## K2Sn2Si2O7 (P-3m1, trigonal)
SevenNet-0 (machine-learned potential) results
bulk modulus: 44 GPa

## ordered Sc0.25In0.75N (Pm-3m, cubic)
PET-OMat-S (machine-learned potential) results
bulk modulus: 164 GPa

## CrFe3O6 (R3, rhombohedral)
CHGNet 0.3.0 (machine-learned potential) results
bulk modulus: 139 GPa

## cubic PbTiO3, started as Pmmm
DFT-PBEsol results
bulk modulus: 190 GPa
expt.: PbTiO3 (tetragonal perovskite, P4mm): bulk modulus = 85.7 GPa (X-ray diffraction)

## Li2TiWO6 (P4/m, tetragonal)
PET-MAD-S 1.6 (machine-learned potential) results
bulk modulus: 152 GPa

## TaWAl10 (P312, trigonal)
SevenNet-l3i5 (machine-learned potential) results
bulk modulus: 126 GPa

## ordered In0.75Ga0.25Te (Pm, monoclinic)
PBE+D3(BJ) results
bulk modulus: 25 GPa

## Nb2CoNi (Pmmm, orthorhombic)
PET-OMat-S (machine-learned potential) results
bulk modulus: 189 GPa

## Ag (Fm-3m)
DFT (LDA) results
bulk modulus: 136 GPa
expt.: bulk modulus = 101 GPa

## Hf2W2CN3 (P-6m2, hexagonal)
PET-OMat-S (machine-learned potential) results
bulk modulus: 288 GPa

## Hf2PtZn (P4mm, tetragonal)
MACE-MPA-0 (machine-learned potential) results
bulk modulus: 138 GPa

## ordered Mg0.2Cd0.8O (I-4m2, tetragonal)
PET-OMat-S (machine-learned potential) results
bulk modulus: 95 GPa

## geversite (PtSb2)
PET-OMAD-S (machine-learned potential) results
bulk modulus: 107 GPa

## NiAg3 (Cmmm, orthorhombic)
PET-OMat-S (machine-learned potential) results
bulk modulus: 108 GPa

## CaMg2Bi2 (P-3m1)
DFT (LDA) results
bulk modulus: 42 GPa
expt.: bulk modulus = 36 GPa (resonant ultrasound spectroscopy)

## ordered Zr0.5Ti0.5N (P4/mmm, tetragonal)
DFT-r2SCAN results
bulk modulus: 272 GPa